With r2SCAN+rVV10, we obtain for CaHgF4 [P4/mmm, no. 123] a density of 6.41 g/cm^3, a formation energy ΔEcp relative to the most competing phases of 10 meV per atom and a cohesive energy Ec of 4.03 eV atom⁻¹.

Calculations on CuIn3Sb2Te2 [Fmm2, no. 42] with HSE06+D3 yield a formation energy from the elements of -0.19 eV atom⁻¹.

Calculations on Y5Ir2Te2(1 0 0) surface [Cmce, no. 64] with r2SCAN+rVV10 yield a surface formation energy of 0.59 J m⁻².

With r2SCAN, we obtain for the (103) surface of Sr2RuNbO6 [I4/m] a surface formation energy of 1.44 J m⁻².

Calculations on Mg15AuHf8O32 [P1, no. 1] with r2SCAN yield a density of 5.77 g/cm^3, a formation energy ΔEcp relative to the most competing phases of 121 meV per atom and a cohesive energy Ec of 6.16 eV atom⁻¹.

With r2SCAN, we obtain for La2ZnO4 [Pnma, no. 62] a separation between the STH level and the top of the valence band of 1.39 eV and a hole self-trapping energy of 0.573 eV.

In the lab, Nb (Im-3m) shows a cohesive energy of 7.57 eV per atom (tabulated as surface binding energy, taken equal to cohesive energy). In the lab, Nb (bcc, Im-3m) shows a density of 8.58 g/cm³. Calculations on Nb [Pm-3n] with r2SCAN yield a density of 8.34 g/cm^3, a formation energy ΔEcp relative to the most competing phases of 103 meV per atom, a cohesive energy Ec of 6.33 eV atom⁻¹ and a total density of states (TDOS) at EF of 1.29 per eV per atom.

Calculations on NbZn(1 1 1) surface [Fd-3m, no. 227] with r2SCAN yield a surface formation energy of 1.70 J m⁻².

With r2SCAN, we obtain for ZrGa2 [Cmmm] a calculated bandgap energy of 0.00 eV.

With r2SCAN, we obtain for Ba3Zn2Al(1 0 0) surface [C2/c, no. 15] a vacuum work function of 2.33 eV.

In experiments on SrO (Fm-3m), the volume is 17.18 Å³/atom (diffraction). With r2SCAN+rVV10, we obtain for rock salt strontia [Fm-3m, no. 225] an atomic volume of 17.0 Å³ per atom.

With r2SCAN, we obtain for ZnTi6N4 [P-3m1] a formation energy from the elements of -1.49 eV atom⁻¹.

Calculations on K4CaF6 [R-3c, no. 167] with r2SCAN yield a bulk modulus K of 32 GPa.

With r2SCAN+rVV10, we obtain for AuSi(0 0 1) surface [Cmcm, no. 63] a surface formation energy of 1.14 J m⁻².

With r2SCAN+rVV10, we obtain for K3In2Te4 [Pnnm] a net magnetic moment μ of 0.00 Bohr magnetons per atom.

With r2SCAN+rVV10, we obtain for Ag2HgSiSe3S [Cm, no. 8] a formation energy from the elements of -0.32 eV atom⁻¹.

With r2SCAN, we obtain for MoSi15(CN2)8N16 [P1, no. 1] (remark: the magnetic order is undecided) a net magnetic moment μ of 0.04 Bohr magnetons per atom.

With r2SCAN, we obtain for Pt17Zn4Sb2Cl [P4mm, no. 99] (without spin polarization) a density of 17.15 g/cm^3, a cohesive energy Ec of 4.77 eV atom⁻¹ and a total density of states (TDOS) at EF of 0.456 per eV per atom.

With HSE06, we obtain for CdC2N2H10Cl4 [P21/c, no. 14] a calculated bandgap energy of 4.75 eV.

Calculations on CdBeSe2 [Pna21, no. 33] with r2SCAN+rVV10, at 300 K with vibrations yield a mean atomic volume at T = 300 K (r²SCAN, lattice vibrations included) of 22.16 Å³ per atom.

Calculations on ReSb7Te16F48 [P1, no. 1] with r2SCAN+rVV10 yield a formation energy from the elements of -1.99 eV atom⁻¹.

With r2SCAN+rVV10, we obtain for Ti5CuBi3(21-30) surface [P63/mcm, no. 193] a surface formation energy of 1.42 J m⁻².

Calculations on CaY2O4 [Fd-3m, no. 227] with HSEsol yield an atomic volume of 15.4 Å³ per atom.

Calculations on ordered ThMg1.5Cd0.5 [P63/mmc, no. 194] with r2SCAN+rVV10 yield a net magnetic moment μ of 0.00 Bohr magnetons per atom.